First-principles data

According to SevenNet-0+D3(BJ) (machine-learned potential), GeSi2N4 (Cc) (uniaxial [010] strain of -0.5%) has an E(ε) − E(0) of 0.251 meV atom⁻¹ and a σ_uniaxial (tensile > 0) of -1.607 GPa. At the PBEsol level, HfVSiGe (Pmm2) ((001) biaxial strain, ε∥ = +3.6%, ε⊥ = 0) shows an average nearest-neighbor distance of 2.683 Å, a smallest first-neighbour distance of hafnium of 2.906 Å and a longest Hf–neighbour distance in the first coordination sphere of 3.068 Å. At the PBEsol level, rock-salt yttrium arsenide (Fm-3m) shows a K0 of 85 GPa. At the PBEsol level, LiNbSe3 (R-3c) (pressure: 2 GPa) shows a V/N of 21.3 Å3/atom. At the PET-OMat-S (machine-learned potential) level, AlP (Pa-3) (remark: without LO-TO splitting) shows a highest optical phonon frequency at Γ of 428 cm⁻¹. Experiment gives unstrained InSb (zincblende, F-43m) a highest zone-centre phonon of 179.6 cm⁻¹ (300 K, polarized micro-Raman). At the PBEsol level, wurtzite indium antimonide (P6_3mc) ((0001) biaxial strain, ε = -1%) (remark: without LO-TO splitting) shows a highest optical phonon frequency at Γ of 179 cm⁻¹. According to PBEsol, VMn2Si (Fm-3m) has a magnetic moment of 0.18 μB per atom. At the rigid-ion Morse (force field) level, Al2ZrO5 (Cmcm) (remark: without LO-TO splitting) shows a highest optical phonon frequency at Γ of 1025 cm⁻¹. According to GFN1-xTB (tight binding), ordered Ge0.75Si0.25 (P-4m2) (uniaxial [100] strain of -0.75%) (remark: without LO-TO splitting) has a highest optical phonon frequency at Γ of 323 cm⁻¹. At the PBE+D3(BJ) level, PbZnO2 (P4/nmm) ((001) biaxial strain, ε = +2%) shows a calculated electronic band gap of 0.40 eV. At the MACE-MPA-0 (machine-learned potential) level, B2 ScAl (Pm-3m) (-1% biaxial strain in the (001) plane) (remark: without LO-TO splitting) shows a highest optical phonon frequency at Γ of 283 cm⁻¹. At the PET-OMAD-S (machine-learned potential) level, PbSi5N8 (F-43m) shows a K0 of 275 GPa. At the r2SCAN level, a two-dimensional (2D) nanosheet of hafnium disulfide shows an ionisation energy of 6.73 eV. According to PBEsol, yttrium tantalate (I-4m2) has a lowest ω_opt(Γ) (< 0 if imaginary) of 11.99 cm⁻¹ and a mean clamped-ion dielectric constant of 4.506. At the PBE level, Sc4FeAu9Si7 (P-6) shows an enthalpy of formation of -0.34 eV/atom. According to r2SCAN, Ge2ZrSnO6 (P4/mmm) has an electron effective mass of 0.31 m₀. According to LDA, CaMgNH (I4_1md) (remark: doubtful) has a hole conductivity effective mass (directional harmonic mean) of 1.334 m₀. At the PBEsol level, Ni7Au (Fm-3m) shows a calculated density of 11.18 g/cm3, an average nearest-neighbor distance of 2.518 Å, a unit cell dimension a of 7.121 Å and an average nearest-neighbor distance at the 12-coordinate Au site of 2.518 Å. According to PBE, HgZn2Sn3P6 (P-4m2) has an enthalpy of formation of -0.11 eV/atom. At the GFN1-xTB (tight binding) level, ZrTi4V2N7 (R3m) shows a V/N of 8.8 Å3/atom. At the PBE level, HfZrCrN3 (P3m1) shows a V/N of 10.9 Å3/atom. According to PET-OMat-S (machine-learned potential), Si5C3 (P-43m) (+1.5% biaxial strain in the (001) plane) has a V/N of 13.0 Å3/atom. At the PBE+D3(BJ) level, ZnIn6GeN8 (P3m1) shows a V/N of 14.7 Å3/atom. At the PBE level, AgCuCl2 (P3m1) shows an electron effective mass of 0.21 m₀.